Calculated properties

laitakarite (Bi4Se3), +1% biaxial strain in the (11-20) plane by PBE+D3(BJ) → cell volume per atom 30.2 Å^3/atom [lab value: unstrained Bi4Se3 (R-3m): volume 30.08 Å³/atom (diffraction)]
CuSnO2 in P4mm by PBE+D3(BJ) → near-Fermi-level density of states (DOS, window half-width ≈ 0.2 eV) 0.442 states/eV per atom, mean Fermi velocity ⟨vF⟩ 3.223 10⁵ m/s
Mo, +1.2% uniaxial strain along [111] by DFT-PBE → cell volume per atom 15.9 Å^3/atom [lab value: unstrained Mo (Im-3m): volume 15.57 Å³/atom (diffraction)]
rock-salt InN in Fm-3m, -1.5% biaxial strain in the (001) plane by DFT-PBEsol → total energy per atom referenced to zero strain 6.083 meV atom⁻¹, mean in-plane stress (negative in compression) -5.091 GPa
monoclinic WTaTiN3 in Pm, at 4.5 GPa by DFT-PBEsol → near-Fermi-level density of states (DOS, window half-width ≈ 0.4 eV) 0.207 states/eV per atom
orthorhombic NiHfSi2 in Pmn21 by DFT-PBEsol → near-Fermi-level density of states (DOS, window half-width ≈ 0.2 eV) 0.294 states/eV per atom
tetragonal Ta2PrGd2C6 in I4/mmm by PBE+U → E_f 0.16 eV per atom
orthorhombic Nb2TaZrHfN5 in Imm2, +2.4% shear strain between [001] and [100] by DFT-PBE → near-Fermi-level density of states (DOS, window half-width ≈ 0.2 eV) 0.388 states/eV per atom, total energy per atom referenced to zero strain 4.029 meV atom⁻¹, τ 4.877 GPa
BiSbSeTe2, sheet by DFT-r2SCAN → orientationally averaged effective hole mass (harmonic average) 0.326 m₀
orthorhombic IrRu2HfO8 in Pmmm, +1.5% biaxial strain in the (100) plane by MACE-MPA-0 (machine-learned potential) → total energy per atom referenced to zero strain 4.571 meV atom⁻¹, mean in-plane stress (negative in compression) 4.148 GPa
orthorhombic Nb5Ta3N8 in Imm2, -1.2% uniaxial strain along [001] by PET-OMAD-S (machine-learned potential) → total energy per atom referenced to zero strain 2.050 meV atom⁻¹, stress along the uniaxial loading direction (positive for tension) -5.196 GPa
tetragonal BiAgCs2IBr5 in I4mm, at 6 GPa by DFT-PBE → electron effective mass 0.26 m₀
tetragonal V2InAgO6 in P4/mmm, at 4 GPa by DFT-PBE → near-Fermi-level density of states (DOS, window half-width ≈ 0.2 eV) 0.386 states/eV per atom, spin polarization ratio near the Fermi energy -5.30 %
Hf5CN4 in R-3m by PET-MAD-S 1.6 (machine-learned potential) (remark: without LO-TO splitting) → top zone-centre optical mode 592 1/cm
rhombohedral YNaAsBr in R3m, at 2 GPa by PET-OMAD-S (machine-learned potential) → minimum optical phonon frequency ω_min at the Γ point (imaginary modes negative) 87.52 1/cm
orthorhombic Ni2CdP2O8 in Fddd by DFT-r2SCAN → net magnetization 0.00 Bohr magnetons per atom
cubic Al2Co3C in P4332 by DFT-PBE → calculated gap between occupied and unoccupied bands at the sampled k-points (may overestimate the band gap, reported as 0 below 0.1 eV) 0.00 eV
orthorhombic TaVO4 in Cmc21, at 5 GPa by DFT-PBEsol → largest on-site spin moment 1.814 μB
trigonal Al3Ag2 in P-3m1 by DFT-PBEsol → near-Fermi-level density of states (DOS, window half-width ≈ 0.2 eV) 0.326 states/eV per atom
Mn7HgO12 in R-3 by PBE+U → net magnetization 1.35 Bohr magnetons per atom
tetragonal Sn3PbBa2O9 in P4/mmm, at 10 GPa by HSE06@PBE → calculated minimum direct energy gap 4.014 eV
trigonal VLi2F6 in P-3m1 by DFT-PBE (remark: doubtful: the average over energy may be far from the value at the Fermi level itself, and can even change the other way) → near-Fermi-level density of states (DOS, window half-width ≈ 0.2 eV) 0.810 states/eV per atom
rhombohedral BiNaS2 in R-3m, -0.8% biaxial strain in the (0001) plane by DFT-PBE → total energy per atom referenced to zero strain 1.024 meV atom⁻¹, mean in-plane stress (negative in compression) -0.760 GPa
BaSrZr2O6 in Fm-3m by MACE-MPA-0+D3(BJ) (machine-learned potential) → E_f -3.45 eV per atom
HfNb4N5 in I4/m, +1.5% shear strain between [001] and [100] by DFT-PBE → near-Fermi-level density of states (DOS, window half-width ≈ 0.2 eV) 0.319 states/eV per atom, total energy per atom referenced to zero strain 0.722 meV atom⁻¹, τ 1.416 GPa
LaScAl2O6 in Imm2 by WC → orientationally averaged effective hole mass (harmonic average) 1.091 m₀
monoclinic Zn2Mg3O5 in C2/m, +0.8% biaxial strain in the (001) plane by rigid-ion Morse (force field) → total energy per atom referenced to zero strain 1.273 meV atom⁻¹, mean in-plane stress (negative in compression) 2.668 GPa
MgAg2SiS4 in I-4, +3% biaxial strain in the (001) plane by DFT-PBEsol → calculated band gap Eg 1.60 eV
orthorhombic W2VTiN2 in C2221, -2% biaxial strain in the (001) plane by DFT-r2SCAN → near-Fermi-level density of states (DOS, window half-width ≈ 0.4 eV) 0.391 states/eV per atom, total energy per atom referenced to zero strain 17.50 meV atom⁻¹, mean in-plane stress (negative in compression) -12.27 GPa
half-Heusler PtHfGe in F-43m by DFT-PBE → E_f -0.98 eV per atom
tetragonal NbNa3O8 in I-42m, -2% biaxial strain in the (001) plane by PW91 → electron effective mass 1.28 m₀
monoclinic LuYSi2O7 in C2/m by DFT-PBE → calculated minimum direct energy gap 4.851 eV